Simulation summary

Task: estimate the DFT (r2SCAN) result for AuCo₃Ca₂ (R-3m, No. 166) (-1% biaxial strain in the (10-10) plane).
Answer: lowest zone-center optical phonon frequency (negative if imaginary) 114.1 cm^-1

Q: What does DFT (LDA) give for GaAgP₂S₆ (C2, No. 5)?
A: The volume is 19.3 A^3/atom.

Q: What does TM give for GaIrRuV (F-43m, No. 216)?
A: The N(E) within ~0.2 eV of EF is 0.763 states/eV per atom, the Fermi-surface average of vF is 1.652 10⁵ m/s, the spin polarisation in the vicinity of the Fermi level is 91.99 % and the maximum atom-resolved spin moment is 0.954 Bohr magnetons.

Task: estimate the EAM (force field) result for Ag₃Pt (P6₃/mmc, No. 194).
Answer: elastic stiffness coefficient c44 30.82 GPa, Voigt-Reuss-Hill Poisson ratio ν_VRH 0.360, longitudinal sound velocity vl (polycrystalline) 3.790 km/s, polycrystalline transverse sound velocity 1.771 km/s and θD from the mean sound velocity 235.3 K

Q: What does PET-OMat-S (machine-learned potential) give for CuAl2-type NiZr₂?
A: The formation energy is -0.33 eV atom⁻¹.
Measurements on it find a formation enthalpy of -93.5 kJ/mol (by direct synthesis calorimetry).

Task: estimate the DFT (r2SCAN) result for MoTiZr (P3m1, No. 156).
Answer: lowest zone-center optical phonon frequency (negative if imaginary) 150.4 cm^-1, phonon contribution to the basal-plane electrical resistivity at 300 K 108.5 μΩ cm, phonon contribution to the c-axis resistivity at 300 K 29.62 μΩ cm, electron-phonon coupling constant λ 0.783 and conduction-electron mean free path at 300 K 2.743 nm

Q: What does rVV10 give for In₂Sn₂STe₄ (P-3m1, No. 164)?
A: The N(E) within ~0.2 eV of EF is 0.219 states/eV per atom.

Q: What does GW (G₀W₀@HSE06) give for SnMg₃SrN₄ (Cm, No. 8)?
A: The theoretical Eg^dir is 2.506 eV.

Task: estimate the DFT-PBEsol result for CaGe4O9 (C2).
Answer: θD from the mean sound velocity 444.6 K

Q: What does PET-OMat-S (machine-learned potential) give for Zn₂AgLa (R-3m, No. 166) (remark: doubtful: it relaxed to a cell whose proportions differ from the given one's by over 8%)?
A: The volume is 22.0 A^3/atom.

Q: What does PET-OMat-S (machine-learned potential) give for Ga₃As₂Sb (P31m, No. 157)?
A: The directionally averaged lattice thermal conductivity κL at 300 K is 13.84 W/m·K, the lattice contribution to the thermal conductivity normal to the c axis at 300 K is 14.09 W/m·K, the c-axis κ_lat at 300 K is 13.35 W/m·K and the mean phonon thermal conductivity κph at 300 K, excluding phonon-isotope scattering is 14.04 W/m·K.

Q: What does M11-L give for Li₃SbS₄ (P-43m, No. 215)?
A: The theoretical bandgap energy is 1.44 eV.